DFT results

DFT-r2SCAN predicts that Li₂FeSi in F4̄3m, no. 216 has a mass density of 3.23 g/cm³, an energy above the convex hull of competing phases of 146 meV/atom, an E_coh per atom of 3.23 eV atom⁻¹ and a DOS at the Fermi level of 0.40 per eV per atom.
DFT-HSE06 predicts that SrCaSn₂N₄ in R3̄m, no. 166 has a calculated minimum direct band gap of 2.54 eV.
HSEsol predicts that Na₂MgZnP₂ in P4̄m2, no. 115 has a calculated band gap of 1.92 eV.
r2SCAN+U+rVV10 gives MgTiSeCl3 in P21/m a formation energy of -1.83 eV atom⁻¹.
r2SCAN+rVV10 gives TaSCl3 in P-1 a mass density of 4.19 g/cm³, an energy above the convex hull of competing phases of 6 meV/atom and an E_coh per atom of 4.55 eV atom⁻¹.
r2SCAN+U predicts that Ba₂Ce₂O₅ in Pbam, no. 55 (remark: the magnetic order is undecided) has a net spin moment of 0.00 μ_B/atom.
rev-vdW-DF2 predicts that α-arsenic telluride has a mean atomic volume of 28.8 A^3/atom. In the lab, it shows a volume of 28.45 Å³/atom (diffraction).
DFT-r2SCAN predicts that Cr₂IrN in P6̄m2, no. 187 has a mass density of 11.51 g/cm³, an E_coh per atom of 5.19 eV atom⁻¹ and a DOS at the Fermi level of 0.71 per eV per atom.
DFT-r2SCAN predicts that Pd3Sb in Fm-3m has a mean atomic volume of 16.3 A^3/atom.
DFT-r2SCAN predicts that MnFe₄B₂P in I4/mcm, no. 140 has a mean atomic volume of 9.8 A^3/atom.
r2SCAN+rVV10 gives NiTa2Se3S2 in Cmcm a mass density of 7.09 g/cm³, an energy above the convex hull of competing phases of 12 meV/atom, an E_coh per atom of 5.41 eV atom⁻¹ and a DOS at the Fermi level of 0.19 per eV per atom.
DFT-HSE06 predicts that NbTl₃Po₄ in I4̄3m, no. 217 has a calculated minimum direct band gap of 1.50 eV.
DFT-r2SCAN predicts that Pd₃Bi in Pmmn, no. 59 has a net spin moment of 0.00 μ_B/atom.
DFT-HSE06 gives Tl₂HgSb₂Te₅ in P3m1, no. 156 a calculated minimum direct band gap of 0.63 eV.
DFT-HSE06 predicts that HfO2 in R-3 has a calculated minimum direct band gap of 6.22 eV. In the lab, HfO2 (phase not stated) shows a smallest direct gap of 5.9 eV.
DFT-PBE gives chromium arsenide in P6₃/mmc, no. 194 a largest atomic magnetic moment of 2.39 μB, a spontaneous magnetization of 0.00 T, an abs((N_↑ − N_↓)/(N_↑ + N_↓)) at EF of 0.0 % and an E(lowest non-FM order) − E(FM) of -40 meV per magnetic atom. When CrAs (MnP type, Pnma) is measured, the ordered moment is 1.7 μB (for Cr, double-helical magnetic order). When CrAs (zincblende, F-43m) is measured, the saturation magnetisation is 0.704 T.
r2SCAN+U predicts that FePtF₅ in P1̄, no. 2 has a mean atomic volume of 13.8 A^3/atom.
DFT-HSE06 gives MgBe₃Se₄ in P4̄3m, no. 215 a calculated band gap of 3.61 eV.
DFT-PBE predicts that NaZrSiN₃ in Cmcm, no. 63 has a mean atomic volume of 14.1 A^3/atom.
DFT-HSE06 predicts that NaAgWO₄ in P4₁22, no. 91 has a net spin moment of 0.00 μ_B/atom.
DFT-r2SCAN gives Li2Ni3F12 in P2 (element: Li) a calculated electronic band gap of the fully Li-deintercalated structure of 0.00 eV.
r2SCAN+rVV10 predicts that zinc aluminum telluride in I4̄2m, no. 121 has a mean atomic volume of 30.3 A^3/atom.
r2SCAN+U gives NaFeCrO₅ in P2₁, no. 4 a mean atomic volume of 16.1 A^3/atom.
DFT-r2SCAN predicts that NaCu₂VSe₄ in P4̄2m, no. 111 has a mean atomic volume of 27.5 A^3/atom.